Crystal  Symmetry  measured  Theory  Average volume per atom [A^3/atom]
Cu2ZrTeSe2  C2/m  -  r2SCAN  22.2
La3In2Ga  P-3m1, no. 164  -  r2SCAN  29.6
RbPO3  Pnma, no. 62  RbPO3 (P21/c): volume = 16.50 Å³/atom (diffraction)  r2SCAN  17.7
Mg14CoFeO16  P4/mmm, no. 123  -  r2SCAN+U  9.4
CsUBr6  R-3m, no. 166  -  r2SCAN+U  39.6
MgNiRuSi  F-43m, no. 216  -  r2SCAN  12.4
CaSc2HfS6  R3, no. 146  -  r2SCAN  22.3
YPdAs2  P4/nmm, no. 129  -  r2SCAN  19.6
ZrCo6Zn5  Cmmm, no. 65  -  r2SCAN  12.7
Cs3Sr2Br7  I4/mmm, no. 139  -  r2SCAN+rVV10  42.7
K5AmTaP4  Cc, no. 9  -  r2SCAN+rVV10  29.9
Pd8In2Ga  Immm, no. 71  -  r2SCAN  16.2
CsCuPuTe3  Cmcm, no. 63  -  r2SCAN+rVV10  34.6
AcPaHfS6  P-31c, no. 163  -  r2SCAN+rVV10  27.1
Sr2Cu6P3  P-62m, no. 189  -  r2SCAN  17.7
Zr3AgGa3  C2/m, no. 12  -  r2SCAN  18.9